| compound | space group | theory | remark | formation energy [eV/atom] | experimental value |
|---|---|---|---|---|---|
| CsCd4N2As | P4/mmm | PET-MAD-S 1.6 (machine-learned potential) | - | 0.21 | - |
| rhombohedral LaFeO3 (lanthanum ferrite) | R-3c, rhombohedral | DFT-r2SCAN | doubtful: it includes the strain energy of another functional's geometry | -2.65 | LaFeO3 (Pnma): formation enthalpy -1374 kJ/mol (298 K) |
| cubic Cd6FNSiSn | F-43m, cubic | DFT (LDA) | doubtful: it includes the strain energy of another functional's geometry | 0.17 | - |
| monoclinic MgSc2Se2Te2 | C2, monoclinic | DFT-HSE06 | - | -1.33 | - |